DFT results

According to r²SCAN+D3(BJ), vacancy-ordered double perovskite SnRb2Cl6 (-1% uniaxial strain along [001]) has a lowest zone-center optical phonon frequency (negative if imaginary) of 32.85 cm^-1, a one-third of the trace of the high-frequency dielectric tensor of 2.822, a long-wavelength refractive index n∞ averaged over polarisation directions of 1.680 and an optical birefringence (extraordinary minus ordinary) of 0.000. In the lab, unstrained SnRb2Cl6 (Fm-3m) shows a refractive index of 1.665 (powder, at 589 nm, grain immersion in white light). According to LDA, monoclinic Al3GaN3As [Cm] (at 2 GPa) has a cell volume per atom of 12.8 Å3/atom. At the r²SCAN+D3(BJ) level, 1T-TaSe2 (-0.8% uniaxial strain along [11-20]) shows a mean ε_trans of 0.164 %. According to WC, HgZn3S2Se2 [Amm2] has a directionally averaged hole effective mass (harmonic mean) of 0.168 m0. At the PBEsol+SOC level, W2Rh [Fd-3m] (on the lattice of Cr2Rh) shows a density of states within about 0.2 eV of the Fermi energy of 0.514 states/eV per atom. At the optPBE-vdW level, Ru3CoNi2 [Pmmm] shows a ΔHf of 0.16 eV atom⁻¹. At the r²SCAN0 level, monoclinic In2Y2Se5S [Cm] shows a theoretical minimum direct band gap of 2.081 eV. According to PBEsol, hexagonal Al2CuAgO4 [P-6m2] (remark: doubtful) has a directionally averaged hole effective mass (harmonic mean) of 6.615 m0. At the HSE06 level, rhombohedral MnPbF6 [R-3m] shows a max. atomic spin moment ms of 2.653 μB. According to PBEsol, rhombohedral LuNaS2 [R-3m] (-3% biaxial strain in the (0001) plane) has a cell volume per atom of 20.3 Å3/atom. Experiment gives unstrained LuNaS2 (R-3m) a volume of 21.49 Å³/atom (293 K, diffraction). According to PBEsol, BaMg2O3 [Immm] (at 4 GPa) has a cell volume per atom of 12.7 Å3/atom. At the r2SCAN level, trigonal Ga2AlPd2Y [P-3m1] shows a ΔHf of -0.80 eV atom⁻¹.